Computed values

Task: estimate the PBE+D3(BJ) result for Ba₂AuInCl₈ [P4mm] (at 0.5 GPa).
Answer: lattice constant a 5.000 Å, lattice constant c 13.56 Å, density 4.260 g/cm³, mean distance to the nearest neighbour 2.711 Å, shortest distance from Ba to its first shell of neighbours 2.967 Å and longest distance from Ba to its first shell of neighbours 3.553 Å

Task: estimate the PBEsol result for HfZrN₂ [P3m1] (at 6 GPa).
Answer: lattice constant a 3.119 Å, lattice constant c 21.51 Å, density 10.91 g/cm³, mean distance to the nearest neighbour 2.241 Å, shortest distance from Hf to its first shell of neighbours 2.229 Å and longest distance from Hf to its first shell of neighbours 2.245 Å

Task: estimate the PBE result for L21 AuCuZn₂ (-2% uniaxial strain parallel to [111]).
Answer: lattice constant a 6.149 Å, density 11.18 g/cm³, mean distance to the nearest neighbour 2.606 Å, shortest distance from Au to its first shell of neighbours 2.634 Å and longest distance from Au to its first shell of neighbours 2.672 Å
As measured, unstrained AuCuZn2 (β″, Heusler (Cu2MnAl type), Fm-3m) has a = 6.11 Å.

Q: What does r2SCAN+D3(BJ) give for TiSn₂S₃Se₃ [P3m1]?
A: The lattice constant a is 3.655 Å, the lattice constant c is 18.05 Å, the density is 4.915 g/cm³, the mean distance to the nearest neighbour is 2.581 Å, the shortest distance from Ti to its first shell of neighbours is 2.573 Å and the longest distance from Ti to its first shell of neighbours is 2.575 Å.

Q: What does PBE give for Ge₅STe₄ [I4/mmm] (at 2 GPa)?
A: The lattice constant a is 4.138 Å, the lattice constant c is 29.16 Å, the density is 6.025 g/cm³, the mean distance to the nearest neighbour is 2.829 Å, the shortest distance from S to its first shell of neighbours is 2.646 Å and the longest distance from S to its first shell of neighbours is 2.926 Å.

Q: What does r2SCAN give for KCu₂TaSe₄ [Ama2] (-2% isotropic strain within the (010) plane)?
A: The lattice constant a is 7.592 Å, the lattice constant b is 19.44 Å, the lattice constant c is 5.564 Å, the density is 5.363 g/cm³, the mean distance to the nearest neighbour is 2.548 Å and the shortest distance from K to its first shell of neighbours is 3.452 Å.
In experiments on KCu2TaSe4 (Ama2), a = 7.662, b = 18.829, c = 5.66 Å (diffraction, on the paper's own axes).

Q: What does PBE give for KSbN₂O₈ [R3̄] (+3% isotropic strain within the (0001) plane)?
A: The lattice constant a is 4.749 Å, the lattice constant c is 23.35 Å, the density is 3.460 g/cm³, the mean distance to the nearest neighbour is 1.562 Å, the shortest distance from N to its first shell of neighbours is 1.237 Å and the longest distance from N to its first shell of neighbours is 1.237 Å.

Q: What does r2SCAN give for tungsten diphosphide [C2/m] (at 4.5 GPa)?
A: The lattice constant a is 8.425 Å, the lattice constant b is 3.160 Å, the lattice constant c is 7.435 Å, the density is 9.456 g/cm³, the mean distance to the nearest neighbour is 2.368 Å and the shortest distance from P to its first shell of neighbours is 2.166 Å.
In experiments on WP2 (alpha, monoclinic OsGe2-type, C2/m), a = 8.49, b = 3.162, c = 7.456 Å (single crystal, single-crystal X-ray diffraction, on the paper's own axes). In experiments on WP2 (α, C2/m) at ambient pressure, the density is 9.3 g/cm³.

Q: What does PBEsol give for YScSi2O7 [C2] (+3% biaxial strain in the (010) plane)?
A: The lattice constant a is 6.881 Å, the lattice constant b is 8.398 Å, the lattice constant c is 4.822 Å, the density is 3.676 g/cm³, the mean distance to the nearest neighbour is 1.736 Å and the shortest distance from Y to its first shell of neighbours is 2.221 Å.

Task: estimate the rev-vdW-DF2 result for SnMoSe₄ [P3̄m1].
Answer: lattice constant a 3.530 Å, lattice constant c 25.30 Å, density 6.454 g/cm³ and mean distance to the nearest neighbour 2.660 Å

Task: estimate the PBE result for Ir₂PtCuAl₄ [Pm] (+1% uniaxial strain parallel to [100]).
Answer: lattice constant a 5.432 Å, lattice constant b 2.900 Å, lattice constant c 7.686 Å, density 10.81 g/cm³, mean distance to the nearest neighbour 2.582 Å and shortest distance from Cu to its first shell of neighbours 2.631 Å

Task: estimate the PBE result for Mn₂GaAl₂Ge [P4mm] (+1.6% isotropic strain within the (001) plane).
Answer: lattice constant a 3.935 Å, lattice constant c 5.979 Å, density 5.493 g/cm³, mean distance to the nearest neighbour 2.568 Å, shortest distance from Ga to its first shell of neighbours 2.564 Å and longest distance from Ga to its first shell of neighbours 2.783 Å

Task: estimate the PBE result for Mg₃HgO₄ [Cmmm] (-1.5% isotropic strain within the (100) plane).
Answer: lattice constant a 6.445 Å, lattice constant b 8.769 Å, lattice constant c 3.091 Å, density 6.416 g/cm³, mean distance to the nearest neighbour 2.139 Å and shortest distance from O to its first shell of neighbours 2.077 Å

Q: What does PBE give for Co₅Cu [P6̄m2] (+3% isotropic strain within the (0001) plane)?
A: The lattice constant a is 2.572 Å, the lattice constant c is 12.03 Å, the density is 8.635 g/cm³, the mean distance to the nearest neighbour is 2.465 Å, the shortest distance from Co to its first shell of neighbours is 2.436 Å and the longest distance from Co to its first shell of neighbours is 2.572 Å.

Task: estimate the r2SCAN+D3(BJ) result for monoclinic selenium [P2₁/c].
Answer: lattice constant a 9.305 Å, lattice constant b 8.128 Å, lattice constant c 12.91 Å, density 4.304 g/cm³, mean distance to the nearest neighbour 2.338 Å and β of the conventional cell 92.78 °
Experimentally, it has a = 9.2, b = 8, c = 12.735 Å (single crystal, 150 K, single-crystal X-ray diffraction, on the paper's own axes) and a density of 4.8 g/cm³ (β).

Task: estimate the PBEsol result for Cs₂CuBiF₆ [Fm3̄m].
Answer: lattice constant a 8.984 Å, density 5.976 g/cm³ and mean distance to the nearest neighbour 2.409 Å